DFT results

Formula & Space group & Theory & Remark & Average volume per atom [Å3/atom] & experiment \\
\hline
γ-LiAlO$_2$ & - & PBE & - & 10.8 & volume 10.52 Å³/atom (diffraction) \\
rhombohedral InGaAsBi & #160 & PET-OMat-S (machine-learned potential) & - & 31.6 & - \\
monoclinic BiScTe$_3$ & #8 & PBE+D3(BJ) & - & 30.9 & - \\
AuCuSn2 & Imm2 & PBE & - & 21.6 & - \\
orthorhombic TaGeSi & #43 & LDA & - & 14.8 & - \\
In2SeS & R3m & PBE+D3(BJ) & - & 27.4 & - \\
monoclinic CdSb$_4$ & #14 & PET-OMat-S (machine-learned potential) & - & 34.0 & - \\
rhombohedral MgScGaO$_4$ & #160 & LDA & - & 10.9 & - \\
cubic ordered Al$_{0.25}$Ga$_{0.75}$P & #215 & MACE-MPA-0 (machine-learned potential) & - & 20.9 & - \\
orthorhombic CoNi$_2$Cu$_3$ & #47 & PBE & - & 11.4 & - \\
orthorhombic ordered Ge$_{0.5}$Sn$_{0.25}$Si$_{0.25}$O$_2$ & #71 & MACE-MPA-0 (machine-learned potential) & - & 10.0 & - \\
Al4SbP3 & P-43m & PBE+D3(BJ) & - & 22.3 & - \\
α-MoSi2 & I4/mmm & PBEsol & - & 13.3 & volume 13.42 Å³/atom (diffraction) \\
monoclinic PdNiGeSi & #11 & r2SCAN+rVV10 & - & 14.0 & - \\
trigonal Y$_3$Si$_2$I & #164 & PBEsol & - & 26.2 & - \\
Li2Ga2Se3S & Cm & PET-OMAD-S (machine-learned potential) & - & 22.0 & - \\
trigonal ordered Mg$_{0.25}$Cd$_{0.75}$Se$_{0.5}$Te$_{0.5}$ & #156 & SevenNet-0 (machine-learned potential) & - & 32.3 & - \\
cubic ordered CdTe$_{0.75}$Se$_{0.125}$S$_{0.125}$ & #216 & LAK & - & 35.1 & - \\
TiCu6Ni & Pmm2 & EAM (force field) & - & 12.5 & - \\
rock salt NaBr & #225 & PBE & - & 27.3 & volume 26.64 Å³/atom (diffraction) \\
monoclinic FePtSi$_2$ & #4 & PET-OMat-S (machine-learned potential) & - & 12.7 & - \\
trigonal ordered AlP$_{0.5}$As$_{0.5}$ & #156 & PBEsol & - & 21.6 & - \\
PdNiGe & P4/nmm & MACE-MPA-0 (machine-learned potential) & - & 14.0 & - \\
orthorhombic IrCo$_2$Ni & #47 & PBE & not the ground state & 11.9 & - \\